Mg7(HAsO4)4(AsO4)2 (P-1): theory against experiment

Volume: calculated: DFT-r2SCAN 11.17 Å³/atom | expt.: 11.18 Å³/atom (293 K, diffraction)